Calculated properties

Task: estimate the DFT-r2SCAN result for hexagonal CGa2S (space group P6_3/mmc, #194) (lattice parameters set to Ti2CS values).
Answer: calculated band gap Eg 0.00 eV

Task: estimate the DFT-PBEsol result for trigonal ordered Cd0.5Mg0.5S (space group P3m1, #156).
Answer: calculated band gap Eg 1.90 eV

Q: What does DFT-PBEsol give for trigonal AlBP2 (space group P3m1, #156) (under biaxial strain of +1% in the (11-20) plane, other dimensions fixed)?
A: The calculated band gap Eg is 0.24 eV.

In experiments on unstrained BP (F-43m), the band gap is 2.0 eV (300 K).
Q: What does HSE06@PBE give for zincblende boron phosphide (-0.75% (110) biaxial strain)?
A: The calculated band gap Eg is 1.87 eV.

In the lab, unstrained Ag (Fm-3m) shows a band gap of 0 eV (a metal, no gap).
Q: What does DFT-PBE give for 4H hexagonal silver (-3% (0001) biaxial strain)?
A: The calculated band gap Eg is 0.00 eV.

Q: What does GW (G0W0@PBE) give for hexagonal Li3P (space group P63/mmc) (+2% biaxial strain in the (0001) plane)?
A: The calculated band gap Eg is 1.55 eV.

Task: estimate the DFT-r2SCAN result for rock-salt MgS (space group Fm-3m) (-3% uniaxial strain along [110]).
Answer: calculated band gap Eg 3.29 eV

Task: estimate the HSE03 result for B2AsN (space group P-4m2).
Answer: calculated band gap Eg 0.57 eV

In experiments on unstrained ZnO (P63mc), the band gap is 3.35 eV (300 K).
Task: estimate the HSE06@PBE result for wurtzite ZnO (space group P63mc) (+3.6% biaxial strain in the (0001) plane).
Answer: calculated band gap Eg 2.57 eV

Experiment gives In0.5Ga0.5P (R3m) a band gap of 1.85 eV (CuPt-ordered, 298 K, ordered alloy, smallest gap observed).
Q: What does DFT-HSE06 give for CuPt-ordered In0.5Ga0.5P?
A: The calculated band gap Eg is 1.57 eV.

Experimentally, SiO2 (P42/mnm) has an optical gap of 8.75 eV (single crystal, 290 K, optical absorption threshold).
Task: estimate the GW (G0W0@PBE) result for stishovite (SiO2) (space group P42/mnm).
Answer: calculated band gap Eg 7.94 eV

Q: What does DFT-PBEsol give for 2H-germanium carbide?
A: The calculated band gap Eg is 2.26 eV.

Experimentally, AlPt (cubic chiral B20 (FeSi type), P213) at ambient pressure has a band gap of 0 eV (metallic, no gap).
Task: estimate the LAK result for FeSi-type AlPt (under 7.5 GPa pressure).
Answer: calculated band gap Eg 0.00 eV

Task: estimate the DFT-PBEsol result for tetragonal IrPtSi2 (space group P4/mmm, #123) (lattice parameters set to IrPtAl2 values).
Answer: calculated band gap Eg 0.00 eV

Experiment gives unstrained LaCl3 (P63/m) a band gap of 7.0 eV.
Task: estimate the rSCAN result for hexagonal lanthanum chloride (under biaxial strain of -4.5% in the (0001) plane, other dimensions fixed).
Answer: calculated band gap Eg 4.61 eV

Experimentally, HfB2 (P6/mmm) has a band gap of 0 eV (a metal, no gap).
Task: estimate the DFT-r2SCAN result for hexagonal hafnium diboride.
Answer: calculated band gap Eg 0.00 eV

As measured, unstrained AlP (F-43m) has a band gap of 2.45 eV (300 K, indirect).
Q: What does GW (G0W0@PBE) give for zincblende aluminum phosphide (+1.5% (001) biaxial strain)?
A: The calculated band gap Eg is 2.13 eV.

In the lab, unstrained BN (P-6m2) shows an optical gap of 6.04 eV (deep-UV cryogenic micro-photoluminescence of the exciton).
Q: What does GW (G0W0@PBE) give for hexagonal boron nitride (space group P-6m2, #187) (under biaxial strain of -4.5% in the (0001) plane, other dimensions fixed)?
A: The calculated band gap Eg is 6.31 eV.

Q: What does DFT-r2SCAN give for tetragonal Al2TaW (space group P4/mmm, #123) (lattice parameters set to TiTaAl2 values)?
A: The calculated band gap Eg is 0.00 eV.

As measured, NiB (Cmcm) at ambient pressure has a band gap of 0 eV (metallic, no gap).
Task: estimate the DFT-PBEsol result for orthorhombic nickel monoboride (space group Cmcm, #63) (under 3 GPa pressure).
Answer: calculated band gap Eg 0.00 eV

Measurements on Ni3S2Sn2 (R-3m) find a band gap of 0 eV (metallic, no gap).
Q: What does DFT-HSE06 give for shandite Ni3S2Sn2?
A: The calculated band gap Eg is 0.00 eV.

Experimentally, unstrained CdTe (F-43m) has a band gap of 1.47 eV (direct).
Q: What does GW (G0W0@PBE) give for zincblende cadmium telluride (under uniaxial strain of -3% in the [111] direction, other dimensions fixed)?
A: The calculated band gap Eg is 1.39 eV.

Experiment gives CdS (wurtzite, P63mc) a band gap of 2.41 eV (direct).
Task: estimate the PBE0@PBE result for rock-salt CdS (space group Fm-3m).
Answer: calculated band gap Eg 1.82 eV

In experiments on Mg0.5Zn0.5O (alloy), the band gap is 4.5 eV (film, metastable solid solution).
Q: What does HSE06@PBE give for MgZnO2 (space group P3m1)?
A: The calculated band gap Eg is 3.58 eV.